Calculated properties

With DFT-PBEsol, we obtain for monoclinic SnHgZnO<sub>3</sub> (Cm) (P = 8 GPa) an electronic density of states near the Fermi level (within about 0.2 eV) of 0.049 states/eV per atom.

With DFT-PBEsol, we obtain for orthorhombic Ag<sub>3</sub>Cu<sub>2</sub>NiSn<sub>2</sub> (Amm2) (-0.75% biaxial strain parallel to (010)) a cell length a of 4.414 Å, a unit-cell parameter b of 5.712 Å, a c lattice constant of 10.03 Å, a D<sub>calc</sub> of 9.811 g cm⁻³, an avg. NN distance r<sub>NN</sub> of 2.692 Å and a minimum first-shell distance around Cu of 2.612 Å.

With DFT-PBE, we obtain for Nb2Mo2S5Se3 (P3m1) (remark: doubtful) an electronic density of states near the Fermi level (within about 0.4 eV) of 0.374 states/eV per atom.

With DFT-PBEsol, we obtain for monoclinic Ru<sub>2</sub>GeSi (P2<sub>1</sub>) a cell volume per atom of 13.5 Å³ per atom.

With DFT-PBE, we obtain for tetragonal CsAgO (I4/mmm) (+1% biaxial strain parallel to (001)) a cell length a of 10.52 Å, a c lattice constant of 6.251 Å, a D<sub>calc</sub> of 4.929 g cm⁻³, an avg. NN distance r<sub>NN</sub> of 2.408 Å, a minimum first-shell distance around O of 2.074 Å and a distance from oxygen to the furthest atom in its first coordination sphere of 2.074 Å. Measurements on unstrained CsAgO (I4/mmm) find a = 10.243, c = 6.168 Å (diffraction). Measurements on unstrained CsAgO (KAgO type, I-4) find a density of 5.26 g/cm³ (X-ray density).

Calculations on cubic cadmium selenate (F-43m) (P = 1.5 GPa) with SevenNet-l3i5 (machine-learned potential) yield a cell volume per atom of 27.7 Å³ per atom.

Calculations on chalcopyrite silver gallium diselenide (-2.4% biaxial strain parallel to (001)) with CHGNet 0.3.0 (machine-learned potential) yield a cell volume per atom of 25.7 Å³ per atom. Experimentally, unstrained AgGaSe2 (I-42d) has a volume of 24.26 Å³/atom (diffraction).

With DFT-PBE, we obtain for trigonal CaMn<sub>2</sub>Sb<sub>2</sub> (P-3m1) (P = 6 GPa) a cell volume per atom of 23.0 Å³ per atom.

With DFT-PBEsol, we obtain for GaAl3P2As2 (Pm) (+2.4% uniaxial strain along [001], other dimensions held) (remark: doubtful) a total (electronic + ionic) dielectric constant of 12.1.

With DFT-PBE, we obtain for hexagonal HfZrN<sub>2</sub> (P-6m2) (+2.4% uniaxial deformation along [0001]) a computed band gap of 0.00 eV.

With PBE+U, we obtain for orthorhombic KNa<sub>2</sub>Mn<sub>2</sub>O<sub>4</sub> (Cmcm) a maximum site-projected spin moment of 3.730 Bohr magnetons.

With DFT-PBEsol, we obtain for a free-standing 2D crystal of SnPtTe<sub>4</sub> (in-plane ε<sub>xx</sub> = ε<sub>yy</sub> = +3.6%) a valence band maximum below the vacuum level of 4.98 eV.

With DFT-PBE, we obtain for monoclinic MgCdZn<sub>2</sub>Se<sub>4</sub> (Pm) (+1.6% biaxial (001) strain at constant perpendicular cell length) an avg. NN distance r<sub>NN</sub> of 2.548 Å, a minimum first-shell distance around Zn of 2.507 Å and a distance from zinc to the furthest atom in its first coordination sphere of 2.569 Å.

With optB86b-vdW, we obtain for Ta2Nb2AsP3 (Pmm2) (remark: doubtful: the k-mesh, or the interpolation on it, may be too coarse) an electronic density of states near the Fermi level (within about 0.2 eV) of 0.122 states/eV per atom.

With DFT-PBEsol, we obtain for WReO6 (Cmmm) (on the lattice of WMoO6) an electronic density of states near the Fermi level (within about 0.4 eV) of 0.216 states/eV per atom.

Calculations on orthorhombic Ga<sub>3</sub>Al<sub>3</sub>N<sub>4</sub>As<sub>2</sub> (Pmm2) with DFT-PBEsol yield an electronic density of states near the Fermi level (within about 0.4 eV) of 0.148 states/eV per atom.